First-principles data

At the r2SCAN+rVV10 level, Ge2ClF3 [P-3m1] shows a mean atomic volume of 17 Å³/atom.

According to r2SCAN+rVV10, Ge2ICl3 [Pm] has a mean atomic volume of 29 Å³/atom.

According to r2SCAN meta-GGA, Au3Cs [P-62m] has a mean atomic volume of 32 Å³/atom.

According to r2SCAN meta-GGA, Tl2Te3 [Pnma] has a mean atomic volume of 36 Å³/atom. In experiments on Tl2Te3 (Cc), the volume is 32.91 Å³/atom (diffraction).

At the r2SCAN+rVV10 level, Cu2HgTeI2 [Cmc21] shows a mean atomic volume of 30 Å³/atom.

According to r2SCAN+D4, ZnZrS2Cl2 [P-3m1] has a mean atomic volume of 22 Å³/atom.

According to r2SCAN meta-GGA, Hf2TcAl [Fm-3m] has a mean atomic volume of 18 Å³/atom.

At the r2SCAN+rVV10 level, KInCl2 [Cmcm] shows a mean atomic volume of 29 Å³/atom.